Simulation summary

| Formula | Symmetry | Case | lab value | Theory | Theoretical direct band gap [eV] |
|---|---|---|---|---|---|
| Sc2GaN3 | P-3m1, trigonal | biaxial ε∥ = -1%, (0001) plane | - | hybrid DFT (HSE06) | 3.133 |
| MgZn2S3 | P3m1, trigonal | - | - | HSE06@PBE | 3.512 |
| GaS | R-3m | - | GaS (3-layer polytype, R-3m): band gap = 2.55 eV (film, room-temperature photoluminescence) | r2SCANh | 2.425 |
| MgSnO2 | P2_1/m, monoclinic | +1% uniaxial deformation along [010], cell otherwise fixed | - | r2SCAN0 | 4.168 |
| ScBN2 | R3m, rhombohedral | - | - | DFT (LDA) | 2.536 |
| Cd3ZnTe2Se2 | Cmm2, orthorhombic | -0.75% [010] uniaxial strain | - | B3LYP | 1.920 |
| K2SnGeCl6 | Pm | +1.5% biaxial strain in the (100) plane | - | HSE06@PBE | 3.912 |
| scandium orthoaluminate (ScAlO3) | R32, rhombohedral | - | - | hybrid DFT (HSE06) | 6.391 |